Crystal	Space group	Case	Theory	Remark	WF [eV]	measured
elemental iron	Fm-3m	(001) face, t_film = 13.6 Å	DFT (LDA)	doubtful	4.73	Fe (Im-3m): work function 4.67 eV ((001) face)
B1 indium mononitride	-	(110) face, t_film = 11.5 Å	DFT-PBEsol	-	4.50	-
rock-salt scandium monophosphide	Fm-3m	(001) face, t_film = 15.8 Å	PW91	-	4.49	-
InSbSe3	C2/m	sheet, 2 layers	vdW-DF-C09	-	5.57	-
Pt2Ni3Cu	-	(001) film, about 12 Å thick ({101} on the underlying tetragonal axes), with Pd for the outermost Ni	DFT (LDA)	doubtful	5.76	-
FeTaSe4	Cm	sheet, 2 layers	r2SCAN+rVV10	doubtful	5.04	-
TiCrSi2	Imm2	(100) face, t_film = 8.9 Å	DFT-PBEsol	doubtful	3.79	-
hexagonal hafnium diboride	-	(11-20) face, t_film = 7.8 Å	vdW-DF	-	4.13	HfB2 (P6/mmm): work function 3.6 eV (298 K)
hafnium(III) nitride	P63/mmc	(10-10) face, t_film = 10.8 Å	BLYP	-	3.56	HfN (Fm-3m): work function 3.7 eV
IrCoSi4	P4/mmm	(101) surface, 12.8 Å film	DFT (r2SCAN)	-	5.15	-
MnCo2	P-3m1	(0001) face, t_film = 11.8 Å	DFT-PBEsol	doubtful	5.01	-
Ta3Ge5Si	C2	(001) face, t_film = 13.5 Å	DFT-PBE	-	4.46	-
YSc4N5	I4/mmm	(110) face, t_film = 6.9 Å	DFT-PBEsol	-	3.27	-
W3Mo	Cmmm	(010) face, t_film = 8.9 Å	DFT-PBE	-	4.86	-
Sr4As2O	-	(100)-cut slab, roughly 7 angstroms thick, using the ordered phase's crystallographic axes, outermost strontium atoms replaced by calcium	PBE+D3	-	3.06	-
NaTl-type LiCd	-	(111) face, t_film = 3.8 Å	DFT-PBEsol	-	3.63	-
TlIn	R-3m	(11-20) face, t_film = 10.4 Å	revPBE	-	3.17	-
TiReSi	P-62m	(10-10) surface, 19.7 Å film	DFT (r2SCAN)	-	4.57	-
LiTiO2	I41/amd	(001) surface, 4.2 Å film	DFT (LDA)	doubtful	2.70	-
CoNiSi4	R-3m	(10-10) surface, 4.4 Å film	DFT (r2SCAN)	-	4.61	-
RuCoNiCu	I-4m2	(100) face, t_film = 5.3 Å	DFT-PBE	-	4.97	-
Ni3Sb4	C2/m	(001) face, t_film = 10.4 Å	DFT-PBEsol	-	4.51	-
CuAsN2	I-42d	(110) face, t_film = 6.4 Å	SCAN	-	5.24	-
RuNi2Si6	Immm	(001) face, t_film = 17.4 Å	DFT (r2SCAN)	-	5.13	-
EuGe2-type calcium disilicide	-	(11-20) face, t_film = 9.7 Å	DFT (LDA)	-	4.21	-
TiMo	Cmmm	(010) face, t_film = 4.6 Å	DFT (r2SCAN)	-	4.72	-
hexagonal molybdenum monophosphide	-	(11-20) face, t_film = 9.6 Å	optB88-vdW	-	4.75	-
WSiC2	P3m1	(11-20) face, t_film = 4.6 Å	DFT-PBEsol	-	4.49	-
AgCu2	P-3m1	(11-20) face, t_film = 5.4 Å	DFT-PBEsol	-	4.40	-
PtSSe	-	As incorporated on the S sublattice in a sheet, 8.33% As doping	optB88-vdW	doubtful	5.83	-
hcp metallic silver	P63/mmc	(0001) face, t_film = 11.8 Å	DFT (r2SCAN)	-	4.51	Ag (Fm-3m): work function 4.3 eV (bulk)
elemental rhodium	-	(311)-cut slab, about 11 Å thick, with platinum in place of the outermost rhodium	RPBE	-	5.04	-